DFT results

Ni$_4$PtMn$_2$Fe (space group Pmmm, #47)
functional: HISS
remark: not the ground state
calculated band gap: 0.00 eV

AsBi (space group C2/m)
functional: HSE06
calculated band gap: 0.00 eV

SnCl$_3$F$_3$Si (space group C2/m, #12)
functional: DD-r2SCANH
calculated band gap: 6.56 eV

Ti2Ru7 (space group Fmmm), +1.5% uniaxial strain along [001]
functional: HSE12s
calculated band gap: 0.00 eV

Sn$_3$ZrS$_7$Te (space group P3m1, #156), [1-100] axis strained uniaxially by -1.6%
functional: r2SCAN+rVV10
calculated band gap: 0.00 eV

cubic LaAlO3 (space group Pm-3m)
functional: HSE06
calculated band gap: 4.88 eV
experiment: LaAlO3 (perovskite, R-3c): band gap 5.6 eV

RhTl$_2$F$_6$ (space group Fm-3m, #225), ε = -3% along [110], all other strain components zero
functional: r2SCAN
remark: doubtful: the cells may differ in a second way, such as a distortion that only some of them made, so their differences needn't come from the stated change
calculated band gap: 0.00 eV

GeSi$_2$O$_6$ (space group C222, #21), (001)-plane biaxial strain: +1.6%, cell clamped out of plane
functional: mBJ
calculated band gap: 6.97 eV

RbFeF6 (space group R-3)
functional: RS-DDH
calculated band gap: 5.22 eV

dry ice (carbon dioxide)
functional: EV93
calculated band gap: 7.19 eV

Fe$_2$RuSr$_3$O$_9$ (space group P4/mmm, #123)
functional: HSE06
calculated band gap: 0.00 eV

calcium fluoride (space group Fm-3m, #225), (110)-plane biaxial strain: +3%, cell clamped out of plane
functional: HSE03
calculated band gap: 8.68 eV
experiment: unstrained CaF2 (Fm-3m): band gap 12.6 eV

Li$_2$SrO$_2$ (space group I4$_1$/amd, #141)
functional: evGW@r2SCAN
calculated band gap: 5.66 eV

HgCdZn$_3$SeTe$_4$ (space group Pm, #6), [010] axis strained uniaxially by -1.5%
functional: OFR2
remark: doubtful: the gap is so narrow that the bands may be crossed or inverted
calculated band gap: 0.07 eV

Ga$_3$NiCo$_2$ (space group P4/mmm, #123), (001) plane strained biaxially by -1.5%
functional: rVV10
calculated band gap: 0.00 eV

ZnAuCsSe$_2$ (space group Cmme, #67)
functional: GW (G0W0@r2SCAN)
calculated band gap: 3.02 eV

lead oxalate (space group C2/c, #15)
functional: OFR2
calculated band gap: 2.85 eV

BiSb$_3$S$_3$Te$_3$ (space group Imm2, #44)
functional: r2SCAN
calculated band gap: 0.00 eV

CoPtBr6 (space group C2/m), spins ferromagnetic
functional: B1WC
calculated band gap: 2.07 eV

cadmium metasilicate (space group R-3c, #167), in the ZnSiO$_3$ lattice
functional: PBEsol
calculated band gap: 3.07 eV
experiment: unstrained CdSiO3 (P21/c): band gap 5.1 eV (powder, 10 K, synchrotron UV-VUV luminescence excitation edge)

niobium diselenide (space group I4$_1$/a, #88)
functional: HSE06
calculated band gap: 0.43 eV
experiment: NbSe2 (P63/mmc): band gap 0 eV (a metal, no gap)

Hg$_2$Mg$_3$Se$_5$ (space group I-4m2, #119), (001) plane strained biaxially by +1.5%
functional: DD-r2SCANH
calculated band gap: 1.62 eV

Pd$_{11}$Mn (space group Immm, #71), spins antiparallel between neighbouring (001) planes
functional: PBEsol
calculated band gap: 0.00 eV

Pb$_3$SeTe$_2$ (space group Immm, #71)
functional: TASK
calculated band gap: 1.52 eV